formula & space group & case & functional & remark & calculated direct gap E_g,dir [eV] & experiment \\
\hline
trigonal AlB₂P₃ & No. 156 & - & HSEsol & - & 2.224 & - \\
monoclinic AlNbAs₂Br₂ & No. 6 & 2D sheet, 2 ML & HSE06@PBE & - & 1.017 & - \\
monoclinic Ru₂GeSi & No. 4 & - & HSE & doubtful: the step to a band edge, which was taken from another method's bands, may not hold here & 0.760 & RuSi0.5Ge0.5 (alloy, P213): band gap = 0.2 eV (electrical transport) \\
rhombohedral CsLuS₂ & No. 166 & (112̄0)-oriented surface, d_slab = 7.9 Å & HSE06@PBE & - & 3.437 & - \\